rock-salt TiN (Fm-3m): calculated and measured properties

C12: calculated: rSCAN 145.9 GPa; r2SCAN+D3 134 GPa; PBE0 154 GPa; PET-MAD-S 1.6 (machine-learned potential) 103.4 GPa; r2SCANh 144 GPa; DFT-PBEsol 131.1 GPa; WC 129.1 GPa; optB86b-vdW 125 GPa; DFT-HSE06 147 GPa; MEAM (force field) 140.7 GPa; DFT-r2SCAN 136.7 GPa; PET-OMAD-S (machine-learned potential) 126.8 GPa; vdW-DF-cx 125 GPa; SCAN 136 GPa | expt.: 171 GPa (cubic); 165 GPa (cubic)
Debye temperature: calculated: DFT-PBE 914.8 K; optB88-vdW 922 K; revPBE+D3 956 K; DFT-PBEsol 945.1 K; GFN1-xTB (tight binding) 681.1 K; rVV10 900 K; DFT-r2SCAN 947.4 K; SCAN 952 K; PET-OMAD-S (machine-learned potential) 862.5 K; DFT (LDA) 970.4 K; PBE0 962 K; OFR2 942 K; DFT-HSE06 967 K; B3LYP 933 K | expt.: 636 K (B1, calorimetric, computed per mole of metal atoms only, low-temperature specific heat); 650 K
Volume: calculated: PET-OMat-S (machine-learned potential) 9.624 Å³/atom; MS-B86bl 9.596 Å³/atom; LAK 9.782 Å³/atom; DFT-PBE 9.591 Å³/atom; r2SCAN+D3 9.36 Å³/atom; WC 9.349 Å³/atom; PBE0 9.3 Å³/atom; DFT-PBEsol 9.302 Å³/atom; r2SCAN+SOC 9.478 Å³/atom; AM05 9.304 Å³/atom; PW91 9.612 Å³/atom; DFT-HSE06 9.306 Å³/atom; DFT-r2SCAN 9.523 Å³/atom; HSEsol 9.13 Å³/atom | expt.: 9.51 Å³/atom (diffraction); 9.49 Å³/atom (diffraction)
Band gap: calculated: AM05+SOC 0.00 eV; MS2 0.00 eV; LDA (VWN) 0.00 eV; DFT-PBE 0.00 eV; PBE+SOC 0.00 eV; GW (G₀W₀@PBEsol) 0.00 eV; DFT-r2SCAN 0.00 eV; PBE+D3(BJ)-ATM 0.00 eV; BEEF-vdW 0.00 eV; r2SCAN+D3(BJ)-ATM 0.00 eV; v2-sregTM 0.00 eV; DFT (LDA) 0.00 eV; DFT-PBEsol 0.00 eV; DFT-HSE06 0.00 eV | expt.: 0 eV (rock-salt (B1), a metal, no gap)
Superconducting temperature: calculated: r2SCAN, by Allen and Dynes formula 13 K; isotropic Eliashberg theory in PBEsol 8.6 K; anisotropic Eliashberg theory in PBEsol 9.1 K; r2SCAN, by McMillan's formula 12 K; anisotropic Eliashberg theory in r2SCAN 12.1 K; DFT-r2SCAN 12 K; isotropic Eliashberg theory in r2SCAN 11.6 K | expt.: 5 K; 5.6 K (rock-salt (B1))
Young's modulus: calculated: BLYP 424 GPa; DFT-r2SCAN 495 GPa; rSCAN 495.3 GPa; DFT (LDA) 524 GPa; PBE0 511 GPa; DFT-PBE 456.7 GPa; rev-vdW-DF2 476.8 GPa; LAK 459.9 GPa; vdW-DF2 404 GPa; optB88-vdW 466.5 GPa; DFT-HSE06 516 GPa; PBE+rVV10L 467.4 GPa; DFT-PBEsol 492.9 GPa; vdW-DF-cx 489.8 GPa | expt.: 440 GPa; 350 GPa; 450 GPa (298 K); 345 GPa